Computed values

Crystal; Space group; System; Method; Volume [Å³/atom]; expt.
zinc-blende GaAs; F-43m; -3% biaxial strain in the (001) plane; PET-MAD-S 1.6 (machine-learned potential); 22; unstrained GaAs (F-43m): volume = 22.59 Å³/atom (diffraction)
carbon; R-3m; under biaxial strain of -2% in the (0001) plane; GFN1-xTB (tight binding); 8; unstrained C (Fd-3m): volume = 5.67 Å³/atom (323 K, diffraction)
lanthanum iridium silicide (LaIrSi3); I4mm; -; MACE-MPA-0 (machine-learned potential); 18; volume = 17.99 Å³/atom (diffraction)
zinc-blende cadmium(II) sulfide; F-43m; at 2 gigapascals; DFT (r2SCAN); 25; CdS (F-43m) at ambient pressure: volume = 24.81 Å³/atom (diffraction)
B2 LiMg; Pm-3m; -; DFT (PBEsol); 20; -
beta1-trinickel silicide; -; -; DFT (PBEsol); 10; -
zinc-blende mercuric selenide; F-43m; -; MACE-MPA-0+D3(BJ) (machine-learned potential); 30; volume = 28.15 Å³/atom (diffraction)
indium aluminum phosphide (InAlP2); P3m1; under biaxial strain of -0.8% in the (0001) plane; GFN1-xTB (tight binding); 24; -
rock-salt lanthanum monosulfide; -; -; DFT (PBE); 25; volume = 24.24 Å³/atom (diffraction)
diplatinum silicide; I4/mmm; at 8 gigapascals; DFT (PBEsol); 15; Pt2Si (I4/mmm) at ambient pressure: volume = 15.49 Å³/atom (diffraction)
NbWC; Pmn21; -; DFT (r2SCAN); 13; -
wurtzite CdTe; P63mc; -; Stillinger-Weber (force field); 34; CdTe (F-43m): volume = 34.01 Å³/atom (diffraction)
yttrium thiophosphate; I-4; -; AM05; 23; YPS4 (I41/acd): volume = 22.47 Å³/atom (diffraction)
AlB2P2As; I-4m2; uniaxial [001] strain of +0.5%; PET-OMAD-S (machine-learned potential); 15; -
fluorite cadmium(II) fluoride; Fm-3m; under biaxial strain of -0.8% in the (001) plane; AM05; 13; unstrained CdF2 (Fm-3m): volume = 13.03 Å³/atom (diffraction)
zirconium scandium cobalt silicide (ZrScCo4Si4); Cmmm; -; vdW-DF; 14; -
moncheite (platinum ditelluride); -; -; PET-OMAD-S (machine-learned potential); 24; volume = 24.43 Å³/atom (diffraction)
magnesium metagermanate ilmenite; -; -; DFT (r2SCAN); 10; volume = 9.67 Å³/atom (diffraction)
wurtzite GaN; P63mc; at 6 GPa; MACE-MPA-0 (machine-learned potential); 11; GaN (P63mc) at ambient pressure: volume = 11.52 Å³/atom (diffraction)
B1 lead(II) telluride; -; -; DFT (PBEsol); 33; volume = 33.90 Å³/atom (diffraction)
B11 ZrAg; -; at 9 gigapascals; MEAM (force field); 19; ZrAg (P4/nmm) at ambient pressure: volume = 19.85 Å³/atom (diffraction)
silicon carbide; Imm2; -; PET-OMAD-S (machine-learned potential); 11; SiC (R3m): volume = 10.33 Å³/atom (diffraction)
cubic zinc telluride; -; under biaxial strain of +0.5% in the (111) plane; RPBE; 31; unstrained ZnTe (F-43m): volume = 28.22 Å³/atom (diffraction)
alpha-GeTe; R3m; -2.4% biaxial strain in the (0001) plane; PET-OMAD-S (machine-learned potential); 26; unstrained GeTe (Fm-3m): volume = 27.27 Å³/atom (diffraction)